Calculated properties

We ran sX-LDA on CsKTeSe [P3m1, no. 156] (fixed CsRbTeSe cell) and found that its theoretical E<sub>g</sub>^dir is 1.559 eV.
When Au<sub>4</sub>In<sub>4</sub>TeSe<sub>7</sub> [Pm, no. 6] is calculated with DFT (LDA), the theoretical E<sub>g</sub>^dir is 1.399 eV.
When BClBrI [P2<sub>1</sub>/m, no. 11] (biaxial ε<sub>∥</sub> = -0.5%, (010) plane) is calculated with PBE0, the theoretical E<sub>g</sub> is 5.25 eV.
When Pd<sub>8</sub>Zn<sub>2</sub>Sb [C2/m, no. 12] is calculated with WC, the density of states N(E) averaged over approximately E<sub>F</sub> ± 0.4 eV is 0.466 states/eV per atom.
When MoFeIr<sub>2</sub> [P4/mmm, no. 123] (+1.2% [001] uniaxial strain) is calculated with MACE-MPA-0 (machine-learned potential), the energy difference ΔE with respect to the unstrained lattice is 2.548 meV per atom and the uniaxial stress (+ tensile, − compressive) is 4.875 GPa.
We ran MS0 on Co<sub>6</sub>HfTaTiSi<sub>6</sub> [Fmm2, no. 42] and found that its theoretical E<sub>g</sub> is 0.00 eV.
When Zr<sub>8</sub>Ir<sub>5</sub>RhMn<sub>2</sub> [Cm, no. 8] is calculated with HISS, the magnetization M is 0.42 Bohr magnetons per atom.
As measured, CdTe (P63mc) has a band gap of 1.47 eV (film, UV-Vis absorption). We ran r2SCANh on wurtzite CdTe [P6<sub>3</sub>mc, no. 186] (+4.5% shear, axes [0001] and [11-20]) and found that its theoretical E<sub>g</sub>^dir is 1.625 eV.